Within r2SCAN+D4, CuPt-ordered InGaSb2 [R3m] is found to have a theoretical E_g of 0.00 eV. When Ga0.5In0.5Sb (alloy, F-43m) is measured, the band gap is 0.34 eV.
InB3O6 [No. 5] was studied in HSE, where its theoretical E_g^dir equals 5.246 eV.
PbCdSeTe [R3m] was studied in DFT-LDA (remark: doubtful: it includes the strain energy of another functional's geometry), where its formation enthalpy equals -0.12 eV per atom.
Within GGA-PBE, MoWN2 [No. 156] is found to have a volume per atom of 10.1 Å3/atom.
TiSiC2 [No. 186] was studied in GGA-PBEsol (remark: doubtful), where its m_h* (harmonic average over directions) equals 1.565 m₀.
Within r²SCAN, W2GeSi3 [No. 8] (under uniaxial strain of +2% in the [001] direction, other dimensions fixed) is found to have an average nearest-neighbor distance ⟨d_NN⟩ of 2.601 Å, a shortest Si–neighbor distance in the first coordination shell of 2.579 Å and a distance from silicon to the furthest atom in its first coordination sphere of 2.705 Å.
Within SevenNet-0 (machine-learned potential), SnSi3O8 [No. 5] is found to have a frequency of the lowest Γ-point optical mode (negative values denote imaginary frequencies) of 67.29 cm-1.
Within MACE-MPA-0 (machine-learned potential), TiPt2NiSi4 [Pm] is found to have a bulk modulus of 156 GPa.
Within rVV10, BiTeCl [No. 186] (uniaxial strain ε = +0.75% along [0001]) is found to have a m_h* (harmonic average over directions) of 0.667 m₀, an E(ε) − E(0) of 0.119 meV per atom and an axial stress under uniaxial loading (tensile positive) of 0.154 GPa.
TiFeO3 [R3c] (+1.6% uniaxial strain along [0001]) was studied in GGA-PBE, where its a-axis length equals 5.088 Å, its cell parameter along the c axis equals 14.04 Å, its mass density equals 4.801 g cm⁻³, its average nearest-neighbor distance ⟨d_NN⟩ equals 1.940 Å, its shortest Fe–neighbor distance in the first coordination shell equals 2.055 Å and its distance from iron to the furthest atom in its first coordination sphere equals 2.124 Å. Experimentally, unstrained TiFeO3 (R3c) has a = 5.123, c = 13.76 Å (powder diffraction). Experimentally, unstrained TiFeO3 (wangdaodeite (LiNbO3 type), R3c) has a density of 4.9 g/cm³.
Within MACE-MPA-0 (machine-learned potential), LaAg2In [Fm-3m] (+1.5% biaxial strain in the (110) plane) is found to have a volume per atom of 24.3 Å3/atom. Measurements on unstrained LaAg2In (Fm-3m) find a volume of 22.90 Å³/atom (diffraction).
Within MACE-MPA-0+D3(BJ) (machine-learned potential), hexagonal BaI2 is found to have a ΔE (vs. Pnma phase) of 6.78 meV per atom.
PrAuSn [No. 194] was studied in GGA-PBE, where its volume per atom equals 26.1 Å3/atom.
Within GLLB-SC, SrMgSe2 [R-3m] (-0.75% biaxial strain in the (0001) plane) is found to have a theoretical E_g^dir of 4.616 eV.
Within PET-OMAD-S (machine-learned potential), PbSiGe2 [No. 156] ((0001) biaxial strain, ε = -1.6%) is found to have a volume per atom of 25.5 Å3/atom.
MnNBr [No. 187] was studied in r2SCAN+rVV10 (remark: not the ground state), where its magnetic moment per atom equals 1.33 Bohr magnetons per atom.